With an independent-particle absorption spectrum (r²SCAN+rVV10, shifted to HSE06's gap), we obtain for Li2Sr4Ca7Si4S14 (#164) a calculated energy of the absorption threshold above the fundamental gap of 0.02 eV, a Δn at 589 nm of 0.051 and a RI at 589 nm of 2.41.
With HSE06, we obtain for ZnSnN2 (Pmc21) (remark: with spin-orbit coupling) an energy relative to the most stable decomposition products of 32 meV atom⁻¹.
Calculations on B2O3 (#9) with r2SCAN yield a ρ of 3.27 g/cm³, an energy relative to the most stable decomposition products of 114 meV atom⁻¹ and a cohesive energy of 6.61 eV atom⁻¹. Experimentally, B2O3 (amorphous, vitreous) has a density of 1.844 g/cm³ (298 K). Experimentally, B2O3 (phase not stated) has a cohesive energy of 754.43 kcal/mol, or 6.5431 eV per atom (single crystal, atomization enthalpy at 298.15 K).
Calculations on Be2VBO6 (#5) (temperature: 300, grain: 20) with HSE06 yield a κL along c at 300 K (HSE06, phonon BTE) of 18.90 W/m·K.
With r²SCAN+U, we obtain for Mg4NiO5 (#166) a calculated band gap Eg of 3.48 eV.
Calculations on HfW2N4 (#60) with r2SCAN yield an average volume per atom of 11.2 Å3/atom.
Calculations on Bi2FeGaO6 (#7) with r²SCAN+U yield a calculated smallest direct band-gap energy Eg,dir of 2.74 eV.
Calculations on AgVTeO6 (#9) (temperature: 300) with HSE06 yield a κL along c at 300 K (HSE06, phonon BTE) of 1.46 W/m·K.
With r2SCAN, we obtain for BaPd3Ti4O12 (I23) a net magnetization of 0.00 Bohr magnetons per atom.
With r²SCAN+rVV10, we obtain for the (210) surface of Cd4BeTe5 (I-4) a surface energy σ of 0.40 J m⁻².
With r2SCAN, we obtain for ScMo2C3 (#194) a ρ of 6.99 g/cm³, an energy relative to the most stable decomposition products of 8 meV atom⁻¹, a cohesive energy of 6.71 eV atom⁻¹ and an electronic density of states at the Fermi level N(EF) of 0.40 per eV per atom.
With HSE06, we obtain for pyrite-type OsTe2 a calculated band gap Eg of 0.48 eV.
With Boltzmann equation in PET-MAD, on a structure that the potential relaxed and DFT didn't, we obtain for ZnGeAs2 (#115) (temperature: 300) an average lattice thermal conductivity at 300 K from the Boltzmann transport equation with a machine-learned potential of 26.87 W/m·K, a lattice thermal conductivity (LTC) along the highest-LTC direction, MLFF-based BTE, 300 K of 28.26 W/m·K, a lattice contribution to the thermal conductivity at 300 K, minimized over direction (Boltzmann equation, ML interatomic potential) of 24.08 W/m·K, a κL,max/κL,min at 300 K (MLIP, BTE) of 1.17, an average lattice thermal conductivity without isotope scattering at 300 K from the Boltzmann transport equation with a machine-learned interatomic potential of 28.19 W/m·K and an avg. phonon linewidth/frequency (300 K, BTE, ML potential) of 0.62 %. In experiments on ZnGeAs2 (I-42d), the thermal conductivity is 11 W/(m K) (300 K).
With strained cells' stresses (r²SCAN+rVV10), we obtain for Ag2ZnGeTe4 (#82) (temperature: 600, bands: hse06, carriers: electrons, doping: 19) a longitudinal elastic modulus (AMSET input) of 71 GPa.
With r²SCAN+rVV10, we obtain for CuTe3 (#229) a bulk elastic modulus of 62 GPa.
With PBEsol, we obtain for α-ZrCr2 an average volume per atom of 14.6 Å3/atom. Experimentally, it has a volume of 15.65 Å³/atom (diffraction).